DFT results

## orthorhombic SrPbO<sub>3</sub> (space group No. 62)
vdW-DF-cx results
calculated minimum vertical gap between the valence and conduction bands: 0.87 eV
lab value: band gap = 1.76 eV (optical)

## AgBiP2S6 (space group P-1), on the r2SCAN+rVV10 structure
HSE06 results
remark: it relaxed far from the starting structure
calculated minimum vertical gap between the valence and conduction bands: 2.13 eV
lab value: band gap = 1.7 eV (powder, 295 K, diffuse reflectance)

## In2BP3O12 (space group P63/m), on the r2SCAN structure
HISS results
calculated minimum vertical gap between the valence and conduction bands: 7.19 eV

## niter (KNO<sub>3</sub>)
LDA results
calculated minimum vertical gap between the valence and conduction bands: 2.81 eV